DFT results

compound & space group & case & theory & remark & result & observed \\
\hline
Mo2PtNi & Cmmm & - & r2SCAN & - & density of states N(E) averaged over approximately E$_F$ ± 0.2 eV 0.841 states/eV per atom; average electron speed at the Fermi level 3.615 10⁵ m/s; direction-averaged Drude plasma frequency 6.008 eV; (ρλ)_avg over directions 8.095 10⁻¹⁶ Ω m² & - \\
CrO & No. 131 & - & HSE06 & not the ground state & density of states N(E) averaged over approximately E$_F$ ± 0.2 eV 0.054 states/eV per atom; near-E$_F$ spin polarization 73.09 %; largest local magnetic moment (spin contribution) 3.252 μ_B & - \\
LaTi$_2$Al$_4$ & No. 139 & - & WC & - & density of states N(E) averaged over approximately E$_F$ ± 0.2 eV 1.045 states/eV per atom & - \\
Pt$_4$Au & No. 166 & - & LDA & - & density of states N(E) averaged over approximately E$_F$ ± 0.2 eV 1.426 states/eV per atom & - \\
La$_2$PtCuZn$_4$ & No. 38 & - & vdW-DF-cx & - & density of states N(E) averaged over approximately E$_F$ ± 0.2 eV 0.460 states/eV per atom & - \\
PtTeSe & No. 31 & - & LDA & - & density of states N(E) averaged over approximately E$_F$ ± 0.2 eV 0.585 states/eV per atom & - \\
Hf2GaBi3 & P-4m2 & - & r2SCAN+SOC & - & density of states N(E) averaged over approximately E$_F$ ± 0.2 eV 0.333 states/eV per atom & - \\
CaMn$_2$P$_2$ & No. 164 & +1.5% uniaxial strain along [0001], other dimensions held & r2SCAN+SOC & - & density of states N(E) averaged over approximately E$_F$ ± 0.2 eV 0.718 states/eV per atom; largest local magnetic moment (spin contribution) 3.081 μ_B; magnitude of the largest atomic orbital magnetic moment 0.005 μ_B & CaMn2P2 (P-3m1): ordered moment = 4.2 μB (for Mn, give or take 0.5, at a low temperature, by neutron diffraction, on a single crystal) \\
TiWNbC$_3$ & No. 156 & - & N12 & - & density of states N(E) averaged over approximately E$_F$ ± 0.2 eV 0.365 states/eV per atom & - \\
Ta3NbW2 & P4/mmm & - & HSE06 & - & density of states N(E) averaged over approximately E$_F$ ± 0.2 eV 0.778 states/eV per atom & - \\
CrB-type NbB & - & - & HSEsol+SOC & - & density of states N(E) averaged over approximately E$_F$ ± 0.2 eV 0.204 states/eV per atom; average electron speed at the Fermi level 6.687 10⁵ m/s & - \\
Ru4NiPdAl4 & Amm2 & -0.5% uniaxial strain along [001] & WC & - & density of states N(E) averaged over approximately E$_F$ ± 0.2 eV 1.087 states/eV per atom & - \\
SnTa$_2$S$_4$Se$_2$ & No. 12 & - & r2SCAN+D3(BJ) & - & density of states N(E) averaged over approximately E$_F$ ± 0.2 eV 0.168 states/eV per atom & - \\
Sc$_2$Au$_3$Zn & No. 164 & - & r2SCAN+SOC & - & density of states N(E) averaged over approximately E$_F$ ± 0.2 eV 0.548 states/eV per atom & - \\
PtGe$_2$ & No. 58 & on the lattice of PtSi2 & MS-B86bl & - & density of states N(E) averaged over approximately E$_F$ ± 0.2 eV 0.301 states/eV per atom & - \\
PtAg & No. 164 & - & r2SCAN+SOC & - & density of states N(E) averaged over approximately E$_F$ ± 0.2 eV 0.567 states/eV per atom; average electron speed at the Fermi level 5.779 10⁵ m/s & - \\
ScPtZn & P-62m & - & LDA & - & density of states N(E) averaged over approximately E$_F$ ± 0.2 eV 0.763 states/eV per atom & - \\
TiWP & No. 59 & - & MS-B86bl & - & density of states N(E) averaged over approximately E$_F$ ± 0.2 eV 0.592 states/eV per atom & - \\
Sc$_2$HfGaC & No. 123 & - & LDA (VWN) & - & density of states N(E) averaged over approximately E$_F$ ± 0.2 eV 0.384 states/eV per atom & - \\
Mn$_6$N & No. 162 & +0.8% biaxial strain in the (0001) plane & TM & doubtful: the cell isn't fully relaxed & density of states N(E) averaged over approximately E$_F$ ± 0.2 eV 1.093 states/eV per atom; elastic strain energy 1.818 meV per atom; mean biaxial stress (tension positive) 3.729 GPa & - \\
La2Ni2O3N & Fmmm & - & r2SCAN & - & density of states N(E) averaged over approximately E$_F$ ± 0.2 eV 0.260 states/eV per atom; near-E$_F$ spin polarization -50.77 %; largest local magnetic moment (spin contribution) 0.700 μ_B & - \\
CaAgGa$_3$ & No. 119 & on the lattice of CaMgGa3 & LDA & - & density of states N(E) averaged over approximately E$_F$ ± 0.2 eV 0.367 states/eV per atom & - \\
MnP-type PtGe & No. 62 & +1.5% biaxial strain in the (001) plane & PBEsol & - & density of states N(E) averaged over approximately E$_F$ ± 0.2 eV 0.239 states/eV per atom; elastic strain energy 5.130 meV per atom; mean biaxial stress (tension positive) 3.412 GPa & - \\
MgZrRhZn & No. 216 & - & r2SCAN-L & - & density of states N(E) averaged over approximately E$_F$ ± 0.2 eV 0.705 states/eV per atom; average electron speed at the Fermi level 4.122 10⁵ m/s & - \\
Cu$_3$Ni & No. 139 & on the lattice of Cu3Al & r2SCAN & - & density of states N(E) averaged over approximately E$_F$ ± 0.2 eV 0.504 states/eV per atom; average electron speed at the Fermi level 5.136 10⁵ m/s; largest local magnetic moment (spin contribution) 0.000 μ_B; direction-averaged Drude plasma frequency 5.888 eV; intraband plasma frequency ω$_p$ (E ∥ ab) 5.786 eV; intraband plasma frequency ω$_p$ (E ∥ c) 6.087 eV & - \\
Sc$_3$NiZn$_2$ & No. 123 & - & AM05 & - & density of states N(E) averaged over approximately E$_F$ ± 0.2 eV 0.775 states/eV per atom & - \\
Ti2V3Mn & R-3m & - & HSE12 & - & density of states N(E) averaged over approximately E$_F$ ± 0.2 eV 0.693 states/eV per atom & - \\
YScCuAg & No. 99 & on the lattice of YScAuAg & PBEsol & - & density of states N(E) averaged over approximately E$_F$ ± 0.2 eV 0.727 states/eV per atom; average electron speed at the Fermi level 3.998 10⁵ m/s; direction-averaged Drude plasma frequency 4.059 eV; intraband plasma frequency ω$_p$ (E ∥ ab) 4.420 eV; intraband plasma frequency ω$_p$ (E ∥ c) 3.217 eV; (ρλ)_avg over directions 13.87 10⁻¹⁶ Ω m² & - \\
YAu4In & Cmmm & - & WC & - & density of states N(E) averaged over approximately E$_F$ ± 0.2 eV 0.346 states/eV per atom & - \\
PtAg$_2$Zn$_3$ & No. 123 & - & r2SCAN+SOC & - & density of states N(E) averaged over approximately E$_F$ ± 0.2 eV 0.236 states/eV per atom & - \\
LuZrTi$_2$P$_2$ & No. 107 & +0.75% biaxial strain in the (001) plane & HSE06 & - & density of states N(E) averaged over approximately E$_F$ ± 0.2 eV 0.502 states/eV per atom; elastic strain energy 1.860 meV per atom; mean biaxial stress (tension positive) 2.139 GPa & - \\
CeFeGe$_3$ & No. 107 & +1% uniaxial strain along [001] & r2SCAN & doubtful: the average over energy may be far from the value at the Fermi level itself, and can even change the other way & density of states N(E) averaged over approximately E$_F$ ± 0.2 eV 0.856 states/eV per atom & - \\